Task: estimate the DFT (r2SCAN) result for the (010) surface of CsBaI3 (space group Pnma) (5.2 Å film).
Answer: surface energy γ 0.14 J/m2

Task: estimate the DFT (PBEsol) result for Cs1 Mn2 P2 (101) (space group No. 139) (3.6 Å film).
Answer: total magnetic moment per atom 1.30 Bohr magnetons per atom

Q: What does DFT (PBE) give for Au1 Nb6 Pt1 (space group No. 200)?
A: The ΔHf is -0.27 eV atom⁻¹.

Task: estimate the DFT (r2SCAN) result for ordered Hf0.5Zr0.5C (11-20) (space group No. 187) (6.7 Å film).
Answer: computed band-gap energy 0.00 eV

Measurements on Bi2Te3 (R-3m) find an ionisation energy of 5.3 eV (photoemission threshold).
Task: estimate the r2SCAN+D3(BJ) result for a sheet of rhombohedral Bi2Te3 (space group R-3m) (2 layers).
Answer: ionisation energy 5.26 eV

When InP (F-43m) is measured, the shear modulus is 33 GPa, the Young's modulus is 93.8 GPa (zincblende, isotropic polycrystal average), the C11 is 101 GPa, the C12 is 57.6 GPa (single crystal, 298 K), the C44 is 45.6 GPa and the Poisson's ratio is 0.369 (zincblende, 300 K, stress and strain within {111} plane; derived from measured elastic constants, ultrasonic wave velocity).
Task: estimate the WC result for zinc-blende InP (space group F-43m).
Answer: Hill-averaged shear modulus GH 31.75 GPa, aggregate Young's modulus Y (VRH) 82.15 GPa, stiffness matrix element C11 93.63 GPa, stiffness matrix element C12 52.71 GPa, stiffness matrix element C44 42.63 GPa and Poisson's ratio νH in the Hill approximation 0.294

Q: What does PET-OMat-S (machine-learned potential) give for the (010) surface of GaAlSe3 (space group Cc) (10.3 Å film)?
A: The surface energy γ is 0.32 J/m2.

In experiments on Al (α-Al, fcc, Fm-3m), the work function is 4.28 eV.
Q: What does MS2 give for hcp Al (10-10) (7.4 Å film)?
A: The work function Φ is 4.20 eV.

Task: estimate the DFT (PBEsol) result for a neutral Va_O center (3-fold site) in a sheet of Al1 H1 O2 (32-atom cell) (remark: doubtful).
Answer: conduction band minimum below the vacuum level 1.41 eV

Q: What does HSE06@PBE give for As1 K1 Mg1 (space group No. 186)?
A: The computed smallest valence-to-conduction band gap at the same k-point is 0.992 eV.

Q: What does hybrid DFT (HSE06) give for a C_N center (next to 3 Si) in Hf3 N8 Si3 (space group No. 146) (6.25% C)?
A: The computed E_gap (HOMO-LUMO) is 2.347 eV, the net μ_spin per cell is 1 μ_B and the maximum atom-resolved spin moment is 0.394 μ_B.

Q: What does DFT (PBE) give for the (110) surface of RuNiAl2 (space group P4/mmm) (6.3 Å film)?
A: The density of states within about 0.2 eV of the Fermi energy is 0.484 states/eV per atom.

Q: What does DFT (PBE) give for thortveitite-type In2Si2O7 (110) (15.7 Å film)?
A: The ionisation energy is 7.23 eV.

Q: What does DFT (PBEsol) give for face-centered cubic Ti (110) (11.5 Å film)?
A: The density of states within about 0.2 eV of the Fermi energy is 1.552 states/eV per atom.

Task: estimate the DFT (r2SCAN) result for B4 Nb1 Ti1 (space group No. 191).
Answer: density of states within about 0.4 eV of the Fermi energy 0.247 states/eV per atom

Q: What does DFT (r2SCAN) give for Ge3 La3 Sc1 (space group No. 187)?
A: The ΔHf is -0.85 eV atom⁻¹.